Simulation summary

Q: What does r²SCAN give for Pb$_2$SnBeTe$_4$ [C2/m, monoclinic] (remark: doubtful: it includes the strain energy of another functional's geometry)?
A: The heat of formation is -0.21 eV/atom.

Task: estimate the WC result for Fe$_2$Mo [P6$_3$/mmc, hexagonal] (+1.5% (11$\bar{2}$0) biaxial strain) (remark: doubtful).
Answer: near-Fermi-level density of states (DOS, window half-width ≈ 0.4 eV) 1.164 states/eV per atom, spin polarization around the Fermi energy 11.27 % and maximum local spin moment 1.164 μB

Q: What does HSE06 give for SbIn3S4Te2 [Cm]?
A: The average distance from the In site to its 4 nearest neighbors is 2.626 Å.

Task: estimate the sX-LDA result for cubic perovskite PbTiO$_3$.
Answer: calculated minimum direct band gap 2.691 eV and median optical transition energy 6.893 eV

Task: estimate the SevenNet-0 (machine-learned potential) result for Pt2Ni2CuRu3 [I4mm].
Answer: heat of formation 0.14 eV/atom

Task: estimate the PBEsol result for ordered BaS$_{0.25}$Se$_{0.75}$ [Cmmm, orthorhombic].
Answer: V/N 34.3 Å^3/atom

Q: What does GLLB-SC give for BaLiBi [P6$_3$/mmc, hexagonal] (+3.6% shear deformation between [0001] and [1$\bar{1}$00]) (remark: doubtful)?
A: The electron effective mass is 0.35 m_e.

Task: estimate the HSE06 result for AlVO$_4$ [I4$_1$/amd, tetragonal].
Answer: V/N 10.8 Å^3/atom

Task: estimate the r2SCAN+D3(BJ) result for C$_{11}$H$_{17}$NS$_3$ [P1, triclinic].
Answer: V/N 9.8 Å^3/atom

Q: What does PET-OMat-S (machine-learned potential) give for CsRbZnFeH$_6$ [P3m1, trigonal]?
A: The lowest Γ-point phonon frequency excluding acoustic modes (imaginary reported as negative) is 48.40 cm⁻¹.

Task: estimate the HSE06 result for a freestanding sheet of C$_3$NH$_5$I (using the C$_3$NH$_5$Br cell parameters).
Answer: calculated band gap E$_g$ 4.64 eV

Q: What does optB88-vdW give for 1T-HfS2 [P-3m1]?
A: The isotropic shear modulus μ (Hill approximation) is 28.05 GPa, the Hill-averaged Young's modulus is 68.49 GPa, the C11 is 144.8 GPa, the C12 is 28.57 GPa and the C13 is 10.60 GPa.

Task: estimate the HSE06 result for SnO [I4/m, tetragonal].
Answer: calculated minimum direct band gap 1.784 eV
In the lab, SnO (P4/nmm) shows a smallest direct gap of 2.27 eV.

Q: What does r²SCAN give for Ag$_2$HgGeSe$_4$ [Pmn2$_1$, orthorhombic]?
A: The unit-cell edge length a is 8.243 Å, the lattice constant b is 7.372 Å, the cell length c is 6.993 Å, the mass density is 6.290 g/cm^3 and the average nearest-neighbour interatomic distance is 2.472 Å.

Q: What does PBEsol give for K3BrI2 [Imm2]?
A: The electron effective mass is 0.46 m_e.

Task: estimate the PET-OMAD-S+D3(BJ) (machine-learned potential) result for C14H12N2O4 [P-1] (at 3 GPa).
Answer: V/N 7.6 Å^3/atom
As measured, C14H12N2O4 (P-1) at ambient pressure has a volume of 9.58 Å³/atom (150 K, diffraction).

Task: estimate the r²SCAN result for Hf7W6O30 [P3] (remark: doubtful: two programs disagree under PBEsol).
Answer: heat of formation -2.89 eV/atom

Task: estimate the r²SCAN result for B19 VPt (+3.6% uniaxial deformation along [100], cell otherwise fixed).
Answer: average nearest-neighbour interatomic distance 2.683 Å, minimum distance from Pt to its nearest neighbors 2.683 Å and longest Pt–neighbour distance in the first coordination sphere 2.853 Å

Task: estimate the optB88-vdW result for NiCuAl$_2$ [P4/mmm, tetragonal] (+2% (001) biaxial strain).
Answer: near-Fermi-level density of states (DOS, window half-width ≈ 0.2 eV) 0.247 states/eV per atom, mean carrier speed at the Fermi energy 9.158 10⁵ m/s, strain energy E$_s$ 4.827 meV atom⁻¹ and direction-averaged in-plane stress σ$_{ip}$ (positive for tension) 3.078 GPa

Task: estimate the SOGGA result for orthorhombic CaZrO3 [Pnma].
Answer: V/N 12.7 Å^3/atom
Experiment gives it a volume of 12.87 Å³/atom (diffraction).

Q: What does HISS give for VWS3Se [P3m1] (at 6 GPa)?
A: The maximum local spin moment is 1.161 μB.

Q: What does PBEsol give for Ca$_2$WInO$_6$ [Fm$\bar{3}$m, cubic] (P = 8 GPa) (remark: doubtful: the average over energy may be far from the value at the Fermi level itself, and can even change the other way)?
A: The near-Fermi-level density of states (DOS, window half-width ≈ 0.2 eV) is 0.692 states/eV per atom.

Q: What does SevenNet-l3i5 (machine-learned potential) give for LaCoZn$_3$ [Pm$\bar{3}$m, cubic]?
A: The lowest Γ-point phonon frequency excluding acoustic modes (imaginary reported as negative) is -65.08 cm⁻¹.

Task: estimate the TASK result for C9H8BrNTe [P-1].
Answer: calculated band gap E$_g$ 1.22 eV

Q: What does PBEsol give for Pb$_4$GeS$_2$Se$_3$ [R3m, rhombohedral]?
A: The heat of formation is -0.46 eV/atom.

Q: What does CAM-B3LYP give for Al$_4$SiC$_4$ [P6$_3$mc, hexagonal] (-3% (0001) biaxial strain)?
A: The calculated minimum direct band gap is 5.924 eV.
In the lab, unstrained Al4SiC4 (hexagonal wurtzite-type Al4SiC4, P63mc) shows a smallest direct gap of 3.2 eV (phase modulated spectroscopic ellipsometry).

Q: What does PBEsol+SOC give for Ba$_2$CoCuN$_2$ [Pmmm, orthorhombic]?
A: The calculated band gap E$_g$ is 0.00 eV.

Q: What does HSE06 give for RbZnCrF$_6$ [P312, trigonal]?
A: The maximum local spin moment is 2.398 μB.

Q: What does PET-OMat-S (machine-learned potential) give for Sc$_3$TlC [Pm$\bar{3}$m, cubic]?
A: The isotropic shear modulus μ (Hill approximation) is 80.61 GPa, the Hill-averaged Young's modulus is 188.1 GPa, the C11 is 202.3 GPa, the C12 is 39.90 GPa, the C44 is 80.21 GPa and the Poisson's ratio (Voigt–Reuss–Hill average) is 0.167.

Q: What does r²SCAN give for WCu$_7$ [Fm$\bar{3}$m, cubic]?
A: The V/N is 12.3 Å^3/atom.

Q: What does PBEsol give for U$_2$CoS$_5$ [C2/c, monoclinic] (+3% (001) biaxial strain)?
A: The longest S–neighbour distance in the first coordination sphere is 2.757 Å and the strain along the (001) plane normal is -2.196 %.

Q: What does HSE06+D3(BJ) give for 1T-HfTe$_2$?
A: The calculated band gap E$_g$ is 0.00 eV.